Calculated properties

r2SCAN+rVV10 gives Bi2SeS2 (space group R-3m, rhombohedral) a K0 of 35 GPa. r²SCAN gives ZnCuAgSiTe4 (space group I-4, tetragonal) a r2SCAN-calculated ε_inf of 10.02. r2SCAN+rVV10 gives the (121) facet of ordered CdTe0.2S0.8 (space group I-4, tetragonal) a surface energy σ of 0.67 J m⁻². r2SCAN+U gives V2MgO5 (space group Cmcm, orthorhombic) a phonon mean free path at 50% cumulative lattice thermal conductivity at 300 K (BTE, r2SCAN+U) of 29.3 nm, a four-phonon contribution to the total scattering rate of heat-carrying phonons at 300 K (BTE, r2SCAN+U) of 20.0 % and a r2SCAN+U isotope effect P = κ_pure/κ_nat − 1 on the lattice thermal conductivity at 300 K of 0.3 %. r2SCAN, for the best-conducting or the mean polarisation predicts that InY2Ge2 (space group P4/mbm, tetragonal) (remark: above a zero of ε1 at 0.99 eV that is too damped to count) has an energy of the first plasmon for the polarisation of highest conductivity or averaged over polarisations of 14.62 eV. Boltzmann equation in r2SCAN gives HfTl2Te3 (space group P2_1/m, monoclinic) a relative coherence contribution to the lattice thermal conductivity at 300 K (BTE, r2SCAN) of 20.37 %, an anisotropy factor κ_lat(max)/κ_lat(min) at T = 300 K from the BTE with the r2SCAN meta-GGA of 2.63, a lattice thermal conductivity along the least conductive direction at 300 K (BTE, r2SCAN) of 0.28 W/mK, a mean ratio of phonon line width to phonon frequency at 300 K (DFT-BTE, r2SCAN) of 4.57 % and a r2SCAN direction-averaged lattice thermal conductivity κL at 300 K of 0.444 W/mK. TASK predicts that ZrMgN2 (space group I4_1/amd, tetragonal) has a computed min. direct gap minus Eg (TASK mGGA) of 0.00 eV. r²SCAN gives GdRuSn (space group P4/nmm) a K0 of 85 GPa. r2SCAN+rVV10 predicts that CuRb3Te2 (space group R-3c, rhombohedral) has a magnetic moment per atom of 0.00 Bohr magnetons per atom. r2SCAN+U predicts that Cu2MgV2O8 (space group P-1) has a magnetic moment per atom of 0.00 Bohr magnetons per atom. DD-r2SCANH with spin-orbit coupling predicts that Ba2YGaTe5 (space group Cmc21) has a computed energy gap of 1.15 eV. In experiments on it, the band gap is 1.08 eV (powder, diffuse reflectance). HSE gives pyrite-type zinc diselenide a volume per atom of 21.0 Å^3/atom.